1. In<sub>3</sub>Se<sub>2</sub>S in Cm: PBE0@PBE calculated E<sub>gap</sub> 1.65 eV
2. CuAlTe<sub>2</sub> in I-42d: GGA-PBE calculated E<sub>gap</sub> 1.16 eV [measured: band gap 2.06 eV]
3. ordered Hf<sub>0.5</sub>Zr<sub>0.5</sub>Zn in Cmm2: GGA-PBE calculated E<sub>gap</sub> 0.00 eV
4. (311)-oriented SrB<sub>6</sub> surface in Pm-3m, 5.0-Å-thick slab: GGA-PBEsol (remark: doubtful: the gap is so narrow that the bands may be crossed or inverted) calculated E<sub>gap</sub> 0.12 eV [measured: bulk SrB6 (cubic hexaboride (CaB6 type), Pm-3m): band gap 1.0 eV (20 K, ARPES)]
5. vulcanite (CuTe) in Pmmn, sheet, 3 layers: r2SCAN+D4 calculated E<sub>gap</sub> 0.00 eV
6. (11-20)-oriented ZnSiN<sub>2</sub> surface in P3m1, 7.7-Å-thick slab: HSE06@PBE calculated E<sub>gap</sub> 2.46 eV
7. BiSbSeTe<sub>2</sub> in C2/m, two-dimensional (2D) nanosheet, 1-layer slab: HSE06@PBE calculated E<sub>gap</sub> 1.10 eV
8. (101)-oriented LuBa<sub>2</sub>Cu<sub>3</sub>O<sub>6</sub> surface in P4/mmm, 7.2-Å-thick slab: GGA-PBEsol calculated E<sub>gap</sub> 0.00 eV
9. TiSn2Se6 in C2/m, sheet, 1 layer: r²SCAN (remark: doubtful: so small a gap may close between the k-points) calculated E<sub>gap</sub> 0.02 eV
10. (010)-oriented Cd<sub>2</sub>HgSTe<sub>2</sub> surface in Imm2, 8.9-Å-thick slab: HSE06@PBE calculated E<sub>gap</sub> 1.44 eV
11. VTaC<sub>2</sub> in R-3m: GGA-PBEsol calculated E<sub>gap</sub> 0.00 eV
12. vacancy-ordered double perovskite Rb2TeCl6 in Fm-3m, (111) surface, 12.2 Å film: r²SCAN calculated E<sub>gap</sub> 2.87 eV [measured: bulk Rb2TeCl6 (Fm-3m): optical gap 2.38 eV (300 K, diffuse reflectance)]